NiSO4·H2O (C2/c) | PBE0 | theoretical band gap: 6.41 eV
L12 uranium trialuminide | MS2 | m_spin(U): 2.09 μ_B
Cs2Hg6S7 (P42nm) | HSEsol | average volume per atom: 26.9 Å³ per atom [experimental value: volume = 27.62 Å³/atom (215 K, diffraction)]
anti-CdI2-type tantalum hemicarbide | r²SCAN+rVV10 | lattice parameter a: 3.103 Å | length of lattice vector c: 4.932 Å [experimental value: a = 3.105, c = 4.944 Å (hcp)]
perovskite BaZrS3 (Pnma), on the r2SCAN+D4 structure | DFT (r2SCAN) (remark: of the electrons alone, at long wavelengths) | refractive index n: 2.87 | linear birefringence: 0.0228
trirutile-type nickel tantalate, geometry optimized at the r²SCAN+U level | G₀W₀@r²SCAN | theoretical Eg (direct): 3.97 eV
CsVO3 (cesium metavanadate) (Pbcm, no. 57), single point on the r2SCAN geometry | an optimally tuned hybrid with spin-orbit coupling | theoretical band gap: 5.69 eV [experimental value: optical gap = 3.4 eV (absorption edge, approximate)]
α-magnesium hydride (P42/mnm, no. 136), single point on the r2SCAN geometry | DD-r²SCANH | theoretical Eg (direct): 7.13 eV